DFT results

With GGA-PBEsol, we obtain for KLaTi2O6 (Amm2) (+1.2% shear strain between [001] and [100]) a mean electron mass of 0.97 m_e.
With r²SCAN+rVV10, we obtain for CsCl-type TiCu (lattice parameters set to TiRu values) a density of states within about 0.2 eV of the Fermi level of 0.549 states/eV per atom, a mean Fermi velocity of 3.988 10⁵ m/s, a spin polarisation near the Fermi level of -11.85 % and a largest spin moment on one atom of 0.660 μB.
Calculations on fcc Ir (Fm-3m) with SCAN yield a volume of 13.6 Å³/atom. In the lab, Ir (Fm-3m) shows a volume of 14.15 Å³/atom (diffraction).
With PBE+U, we obtain for KCo2O3 (R-3m, no. 166) an energy of formation of -1.37 eV/atom.
With GGA-PBEsol, we obtain for AlWN2 (Imm2, no. 44) a density of states within about 0.2 eV of the Fermi level of 0.324 states/eV per atom and a mean Fermi velocity of 3.827 10⁵ m/s.
With GGA-PBEsol, we obtain for YInAl2O6 (Cm) an energy of formation of -2.84 eV/atom.
Calculations on graphite (C) (P6_3/mmc, no. 194) (under biaxial strain of +3% in the (0001) plane, other dimensions fixed) with GFN1-xTB (tight binding) (remark: doubtful: differences from other cells or methods may come from unequal k-meshes, smearings or other settings) yield a lowest optical phonon at the zone centre (negative if imaginary) of -27.63 cm⁻¹.
With PET-OMat-S (machine-learned potential), we obtain for HfTiO4 (C2, no. 5) ((001)-plane biaxial strain: +2%) a volume of 13.2 Å³/atom.